First-principles data

When Ni (Fm-3m) is measured, the saturation moment per atom is 0.6 μB (bulk). Within r2SCAN+rVV10, hcp Ni is found to have a magnetization M of 0.7 μ_B/atom.

Fe1 O3 Sc1 (Cc) was studied in r2SCAN, where its magnetization M equals 0.0 μ_B/atom.

O3 Pb1 Ru1 (Pm-3m) was studied in PBE, where its magnetization M equals 0.4 μ_B/atom.

When Cr1 Na1 Se2 (R-3m) is measured, the saturation moment per atom is 0.75 μB (single crystal, in a saturating field, 2 K, SQUID magnetometry). Cr1 Na1 Se2 (R-3m) was studied in SCAN, where its magnetization M equals 0.8 μ_B/atom.